Calculated properties

Cu2MoTiGe4 (P4mm, No. 99) was studied in r2SCAN (remark: doubtful), where its resistivity at 300 K equals 76 μΩ cm.
AgBiSrSe3 (Cmcm, No. 63) was studied in HSE06, where its theoretical smallest direct gap equals 1.892 eV and its hole mass (harmonic mean over directions) equals 0.366 m_e.
Zr2SiGeO8 (I-4m2, No. 119) was studied in HSE06, where its theoretical smallest direct gap equals 6.720 eV.
Within r2SCAN, ZnCuLi3Hf (R3m, No. 160) (remark: without LO-TO splitting) is found to have a highest zone-center phonon frequency of 638 cm⁻¹.
AlWSr2O6 (Fm-3m, No. 225) was studied in LDA, where its formation energy equals -3.3 eV per atom.
ScYO2H2 (P-4m2, No. 115) was studied in r2SCAN, where its lowest optical phonon at the zone centre (negative if imaginary) equals 120.9 cm⁻¹, its mean electronic relative permittivity equals 4.912, its long-wavelength refractive index (mean over directions) equals 2.216 and its birefringence (extraordinary less ordinary index) equals -0.008.
HgNa3F6 (R3, No. 146) (at 8 GPa) was studied in vdW-DF-cx (remark: doubtful: the average over energy may be far from the value at the Fermi level itself, and can even change the other way), where its density of states within about 0.2 eV of the Fermi level equals 0.972 states/eV per atom.
Within HSE06, dipotassium disulfide (KS) (Immm, No. 71) is found to have a lattice constant a of 4.833 Å, a lattice constant b of 6.535 Å, a lattice constant c of 8.407 Å, a density of 1.780 g/cm³ and a mean distance to the nearest neighbour of 2.663 Å. Experimentally, KS (Na2O2 type, P-62m) has a density of 1.89 g/cm³ (sample heated to 320 C under N2).
Within OFR2, In4NPAs2 (Amm2) (remark: doubtful: it includes the strain energy of another functional's geometry) is found to have a formation energy of -0.1 eV per atom.
Within PET-OMAD-S+D3(BJ) (machine-learned potential), La4Te3SeS3 (C2, No. 5) is found to have a volume of 31 Å³ per atom.
Within r2SCAN, ZnCdMgTe3 (Imm2, No. 44) is found to have a highest zone-centre vibration of the computed cell of 275.4 cm⁻¹.
zirconium molybdate (ZrMo2O8) (Pmn21, No. 31) was studied in PET-OMAD-S (machine-learned potential), where its volume equals 18 Å³ per atom. As measured, ZrMo2O8 (Pmn21) has a volume of 17.87 Å³/atom (diffraction).
GaNi2Pt (P4/mmm, No. 123) was studied in PBEsol+DMFT, where its largest lasting moment of a d shell in the paramagnet equals 0.211 μB, its largest instantaneous moment of a d shell equals 1.026 μB and its mass enhancement of the quasiparticles equals 1.763.
L12 Pt3Ag (Pm-3m) (+2.4% biaxial strain in the (001) plane) was studied in EAM (force field), where its lowest optical phonon at the zone centre (negative if imaginary) equals 82.36 cm⁻¹.
Within PET-MAD-S 1.6+D3(BJ) (machine-learned potential), YNaPoTe (R-3m, No. 166) (remark: without LO-TO splitting) is found to have a highest zone-center phonon frequency of 190 cm⁻¹.
Within rev-vdW-DF2, WTaZr8 (P-1, No. 2) (remark: doubtful: it includes the strain energy of another functional's geometry) is found to have an energy of mixing from Zr4W and Zr4Ta in the I4/m structure of -2.738 meV/atom.